NaLiTe (space group Pnma)
functional: DFT (r2SCAN)
volume: 24.5 Å³/atom
measured: volume = 25.07 Å³/atom (diffraction)

L12 MnPt3 (space group Pm-3m), +1% biaxial strain in the (111) plane
functional: MACE-MPA-0 (machine-learned potential)
volume: 15.3 Å³/atom
measured: unstrained MnPt3 (Pm-3m): volume = 14.83 Å³/atom (diffraction)

InSbS (space group P2$_1$/m)
functional: vdW-DF2
volume: 32.1 Å³/atom

HgCdSe$_2$ (space group Cm)
functional: r2SCAN0
volume: 28.7 Å³/atom

KCuAl$_2$Se$_4$ (space group I-4)
functional: DFT (r2SCAN)
volume: 25.1 Å³/atom

MgZnO2 (space group I41/amd)
functional: PET-MAD-S 1.6+D3(BJ) (machine-learned potential)
volume: 9.4 Å³/atom

Cu2MgSnS4 (space group I-42m)
functional: DFT (r2SCAN)
volume: 20.6 Å³/atom

Sc2InGaN4 (space group R3m), +0.8% uniaxial strain along [0001]
functional: DFT (r2SCAN)
volume: 11.3 Å³/atom

HgTlBiSnBr$_4$ (space group Cm)
functional: DFT (PBEsol)
remark: doubtful: it relaxed to a cell whose proportions differ from the given one's by over 8%
volume: 35.1 Å³/atom

HfPtGa (space group P6$_3$/mmc)
functional: DFT (PBEsol)
volume: 16.5 Å³/atom

Cu$_3$SbS$_4$ (space group P-43m)
functional: r2SCAN+D4
volume: 19.1 Å³/atom
measured: Cu3SbS4 (I-42m): volume = 19.49 Å³/atom (diffraction)

SrNiCl$_6$ (space group R-3m)
functional: vdW-DF2
volume: 25.3 Å³/atom

Sr$_2$ZnAl$_3$ (space group Cm)
functional: DFT (r2SCAN)
volume: 24.6 Å³/atom

CdWN$_2$ (space group P6$_3$/mmc)
functional: PET-OMAD-S (machine-learned potential)
volume: 11.2 Å³/atom

Mg$_2$InHf$_3$Ir$_6$ (space group Immm)
functional: DFT (r2SCAN)
volume: 16.3 Å³/atom

CoCuPd$_8$ (space group Cmmm), under 9 GPa
functional: hybrid DFT (HSE06)
volume: 13.8 Å³/atom

Sr$_3$STe$_2$ (space group C2/m)
functional: MACE-MPA-0 (machine-learned potential)
volume: 34.4 Å³/atom

ScNi2Al (space group P4/mmm)
functional: PET-OMat-S (machine-learned potential)
volume: 13.9 Å³/atom

chalcopyrite AgAlTe$_2$, -0.8% strain applied along the [110] axis
functional: DFT (r2SCAN)
volume: 30.6 Å³/atom
measured: unstrained AgAlTe2 (I-42d): volume = 29.31 Å³/atom (diffraction)

CdHgTe$_2$ (space group Pmc2$_1$)
functional: DFT (r2SCAN)
volume: 35.4 Å³/atom

Ga$_4$NP$_2$As (space group Cm)
functional: GFN1-xTB (tight binding)
volume: 20.2 Å³/atom

CdBiO$_2$I (space group I4mm)
functional: DFT (r2SCAN)
volume: 20.9 Å³/atom

BaCuZnAl (space group R3m)
functional: PET-MAD-S 1.6 (machine-learned potential)
volume: 24.3 Å³/atom

LuNi$_3$Cu$_2$ (space group P6/mmm)
functional: HISS+SOC
volume: 13.5 Å³/atom

MnCo$_2$Sn$_3$ (space group Cmmm), ε$_{biax}$ = +1% in the (100) plane
functional: DFT (PBEsol)
volume: 17.2 Å³/atom

ZrOSe (space group P4/nmm)
functional: MN15
volume: 14.6 Å³/atom

Cd$_2$SCl$_2$ (space group P-3m1)
functional: vdW-DF3-opt2
volume: 22.9 Å³/atom

Ba$_2$Ni$_2$SnSbGe$_4$ (space group Amm2)
functional: DFT (r2SCAN)
volume: 22.2 Å³/atom

Sc$_3$AlN$_4$ (space group I4/mmm), ε$_{biax}$ = -0.5% in the (001) plane
functional: DFT (r2SCAN)
volume: 10.7 Å³/atom

L12 Pd$_3$Sn (space group Pm-3m), ε$_{biax}$ = +1.2% in the (001) plane
functional: vdW-DF2
volume: 18.5 Å³/atom
measured: unstrained Pd3Sn (Pm-3m): volume = 15.61 Å³/atom (diffraction)

altaite (PbTe)
functional: r2SCAN+rVV10
volume: 34.2 Å³/atom
measured: volume = 33.90 Å³/atom (diffraction)

RbKN$_2$F (space group C2/m)
functional: optPBE-vdW
volume: 20.6 Å³/atom